Experiment gives BN (hexagonal (layered), P63/mmc) a smallest direct gap of 6.42 eV (film, 300 K, photocurrent excitation spectroscopy). Within vdW-DF-C09, h-BN (P63/mmc) (-3% uniaxial strain along [1-100]) is found to have a theoretical minimum direct band gap of 3.184 eV.
Within r²SCAN, KLaSn2O6 (P4/mmm) (+1.6% biaxial strain in the (001) plane) is found to have an a-axis length of 4.120 angstrom, a c-axis lattice parameter of 8.092 angstrom, a density of 6.184 g/cm3, a ⟨d_NN⟩ of 2.198 angstrom, a shortest bond length from Sn to its first coordination sphere of 1.998 angstrom and a maximum first-shell bond length around tin of 2.079 angstrom.
Si2N2O (Cmc2_1) (+2.4% uniaxial strain along [100]) was studied in GGA-PBEsol, where its effective mass of electrons equals 0.61 m₀.
Within r2SCAN+rVV10, Mg2AlTaO6 (Fm-3m) is found to have a ΔH_f of -2.8 eV per atom.
Within r²SCAN, Zr6CN3 (R3) (-1.5% biaxial strain in the (0001) plane) is found to have an electronic density of states near the Fermi level (within about 0.2 eV) of 0.593 states/eV per atom, an E_strain of 8.858 meV atom⁻¹ and an average in-plane stress (tensile positive) of -6.439 GPa.
Within r2SCAN+rVV10, MoCrS4 (P-6m2) (-1.2% biaxial strain in the (0001) plane) (remark: without LO-TO splitting) is found to have a highest-frequency Γ mode without LO–TO splitting of 510 1/cm.
In experiments on unstrained ZnS (10-layer polytype, P63mc), the volume is 19.76 Å³/atom (diffraction). 10H-ZnS (+0.8% biaxial strain in the (10-10) plane) was studied in Stillinger-Weber (force field), where its mean atomic volume equals 20 A^3/atom.
SnSiO4 (P2) (-1.6% biaxial strain in the (100) plane) was studied in HSE, where its theoretical minimum direct band gap equals 4.005 eV.
BaSrNbPbO6 (Pmmm) was studied in r²SCAN, where its density equals 6.701 g/cm3, its ⟨d_NN⟩ equals 2.204 angstrom, its a-axis length equals 4.192 angstrom, its b equals 6.005 angstrom, its c-axis lattice parameter equals 6.114 angstrom and its mean distance d_avg of the 6 nearest atoms from the Pb site equals 2.253 angstrom.
Within GGA-PBE, ZrSiCSn (Pmm2) is found to have a theoretical band gap of 0.0 eV.
In the lab, unstrained GaN (wurtzite, P63mc) shows a band gap of 3.42 eV. Within GW (G0W0 from PBE), wurtzite GaN (P6_3mc) (+2% biaxial strain in the (0001) plane) is found to have a theoretical band gap of 2.5 eV.
Within GGA-PBEsol, TaOTe (Cmmm) is found to have an electronic density of states near the Fermi level (within about 0.2 eV) of 0.641 states/eV per atom.